Q: What does non-SCC DFTB (tight binding) give for β-tridymite SiO2 [P63/mmc] (-1.2% uniaxial strain along [11-20])?
A: The strain energy is 1.142 meV/atom and the σ_uniaxial (tensile > 0) is -1.879 GPa.

Task: estimate the PET-OMat-S (machine-learned potential) result for trigonal BaGaGeH [P3m1] (ε_biax = +1.5% in the (11-20) plane).
Answer: frequency of the lowest Γ-point optical mode (negative values denote imaginary frequencies) 94.18 1/cm

Q: What does DFT (LDA) give for monoclinic TaPtS4 [C2/m] (at a pressure of 4 GPa)?
A: The density of states within about 0.2 eV of the Fermi energy is 0.553 states/eV per atom.

Task: estimate the Stillinger-Weber (force field) result for Cd3ZnSSe3 [Cm].
Answer: average volume per atom 25.6 Å³ per atom

Q: What does DFT (PBEsol) give for tetragonal BiPS4 [I-4] (using the InPS4 cell parameters) (remark: without LO-TO splitting)?
A: The maximum zone-center phonon frequency (no LO-TO splitting) is 539 1/cm.

Task: estimate the DFT (PBEsol) result for CdNi2O4 [Fd-3m] (-1.5% biaxial strain in the (110) plane).
Answer: average volume per atom 10.6 Å³ per atom

Q: What does rev-vdW-DF2 give for CoTaS4 [P-6m2] (at 0.5 GPa)?
A: The length of lattice vector a is 3.279 Å, the lattice constant c is 11.27 Å, the crystal density is 5.824 g/cm3, the mean NN distance is 2.359 Å and the average distance from the Co site to its 6 nearest neighbors is 2.251 Å.

Task: estimate the DFT (PBEsol) result for cubic LiIn3 [Pm-3m].
Answer: bulk modulus K 42 GPa

In experiments on Pd2Ge (Fe2P type, P-62m) at ambient pressure, the density is 10.69 g/cm³ (X-ray density).
Q: What does DFT (PBE) give for hexagonal Pd2Ge [P6_3/mmc] (at a pressure of 6 GPa)?
A: The length of lattice vector a is 4.286 Å, the lattice constant c is 5.573 Å, the crystal density is 10.69 g/cm3, the mean NN distance is 2.579 Å, the d_min(Pd–first shell) is 2.475 Å and the distance from Pd to its farthest first-shell neighbor is 2.840 Å.

Q: What does MACE-MPA-0 (machine-learned potential) give for tetragonal Pb2ZrHfO6 [P4/mmm]?
A: The enthalpy of formation is -2.62 eV/atom.

Experimentally, unstrained GaN (P63mc) has a highest zone-centre phonon of 692 cm⁻¹ (300 K, inelastic x-ray scattering).
Q: What does MACE-MPA-0+D3(BJ) (machine-learned potential) give for wurtzite GaN [P6_3mc] (ε_biax = +3% in the (11-20) plane) (remark: without LO-TO splitting)?
A: The maximum zone-center phonon frequency (no LO-TO splitting) is 627 1/cm.

Task: estimate the revPBE result for B2 CoGa [Pm-3m] (on the lattice of CoAl).
Answer: density of states within about 0.2 eV of the Fermi energy 0.600 states/eV per atom, average electron speed at the Fermi level 2.549 10⁵ m/s and highest spin magnetic moment among all atomic sites 0.000 μ_B